First-principles data

Within DFT-r2SCAN, interstitial He in Zr6AlC4 [Cmcm] is found to have a ΔM_tot of the cell on adding one He atom of -1.08 μ_B.

Ba2 Sn1 Te4 [#40] was studied in r²SCAN+rVV10, where its bulk modulus equals 22 GPa.

Within DFT-r2SCAN, a (103) slab of Be4 Ge1 S6 [#122] (remark: may be polar) is found to have a surface formation energy of 0.75 J m⁻².

Within DFT-r2SCAN, Gd5 Rh11 [#156] (remark: the magnetic order is undecided) is found to have a largest local moment of 7.11 μ_B, a μ_0M_s of 1.44 T, an abs(P(E_F)) of 15 % and an energy by which FM order is favored over the best competing order of 3 meV per magnetic atom.

Within DFT-r2SCAN, C1 La47 Mg1 Ni15 [#8] is found to have a ρ of 6.42 g cm⁻³, an E_hull (compound itself excluded from the hull) of 20 meV per atom, a cohesive energy per atom of 4.28 eV per atom and an electronic DOS g(E_F) of 1.02 per eV per atom.

delafossite AgScO₂ was studied in DFT-r2SCAN, where its modulus of elasticity in shear equals 40 GPa and its modulus of elasticity equals 109 GPa.

Within DFT-r2SCAN, Ge1 O4 Zn2 [#91] is found to have a mean atomic volume of 10.4 Å³ per atom. Experimentally, Ge1 O4 Zn2 (R-3) has a volume of 13.41 Å³/atom (diffraction).

Within DFT-r2SCAN, Ga1 K1 Se2 [#15] is found to have a ρ of 3.87 g cm⁻³, an E_hull (compound itself excluded from the hull) of -92 meV per atom and a cohesive energy per atom of 3.33 eV per atom.

Co2P [P4/nmm] was studied in DFT-r2SCAN, where its mean atomic volume equals 10.8 Å³ per atom. In experiments on Co2P (Pnma), the volume is 10.92 Å³/atom (diffraction).

Cu2 O3 [#167] was studied in DFT-HSE06, where its E_form equals -0.25 eV per atom.

Ca3Ni20Ge6 [Fm-3m] was studied in DFT-r2SCAN, where its E_form equals -0.13 eV per atom.

Mo1 O4 Pt1 [#82] was studied in r²SCANh, where its theoretical E_gap equals 2.52 eV.

Na2MoO4 [R-3] was studied in DFT-r2SCAN, where its mean atomic volume equals 18.0 Å³ per atom. Experimentally, Na2MoO4 (Fd-3m) has a volume of 13.50 Å³/atom (298 K, diffraction).

Cu16 O1 Se24 Sn8 Te7 Zn8 [#1] was studied in HSEsol, where its mean atomic volume equals 23.6 Å³ per atom.

A (131) slab of N1 Nd5 Se4 [#12] was studied in DFT-PBEsol, where its surface formation energy equals 0.79 J m⁻².

The (10-1) surface of RuIrTe4 [P21/c] was studied in r²SCAN+rVV10, where its work function equals 4.85 eV.